Calculated properties

[PBE+D3(BJ)] Al3InN2As2 (#156): theoretical band gap = 0.00 eV
[PBE+D3] Ga2SeS (#156), two-dimensional crystal, 3 layers: theoretical band gap = 1.46 eV
[PBE] LaScSb2O6 (R3m): theoretical band gap = 3.39 eV
[PBE] Mg4CaZnCl12, two-dimensional crystal: theoretical band gap = 5.04 eV
[r2SCAN] AlH3 (R-3c), (11-20) surface, 6.6 Å film: theoretical band gap = 2.87 eV [lab value: bulk AlH3 (R-3c): optical gap 3.72 eV (powder, UV-vis diffuse reflectance absorption edge)]
[PBEsol] RuAl2, (10-10)-oriented film, about 15 Å thick ({211} on the underlying cubic axes), with Si for the outermost Al: theoretical band gap = 0.00 eV
[PBE0@PBE] AlInGaPSb2 (C2221), (110) surface, 5.7 Å film: theoretical band gap = 1.83 eV
[HSE06@PBE] hexagonal Li3P(11-20) (#194), 10.6 Å film: theoretical band gap = 1.62 eV
[B3LYP] InH3O3 (P63/m): theoretical band gap = 4.55 eV [lab value: InH3O3 (Im-3): band gap 5.17 eV]
[PBE] fcc In(001), 9.5 Å film: theoretical band gap = 0.00 eV [lab value: bulk In (I4/mmm): band gap 0 eV (a metal, no gap)]
[r2SCAN] PdSn4(001) (#68), 6.5 Å film: theoretical band gap = 0.00 eV
[HSE06@PBE] YInAlGaO6 (#146): theoretical band gap = 4.66 eV
[PBEsol] Ga2AlN3(010) (#71), 6.2 Å film: theoretical band gap = 0.43 eV [lab value: Ga2AlN3 (alloy, P63mc): band gap 4.09 eV (film, photoluminescence peak)]
[HSE06@PBE] Li4OI2 (#139), two-dimensional crystal, 3 layers: theoretical band gap = 5.44 eV
[HSE06@PBE] Al2SeS (#160): theoretical band gap = 2.02 eV
[PBEsol] β-Si3N4 (P63/m), (0001) surface, 5.9 Å film: theoretical band gap = 2.17 eV [lab value: bulk Si3N4 (amorphous): band gap 5.0 eV (stoichiometric)]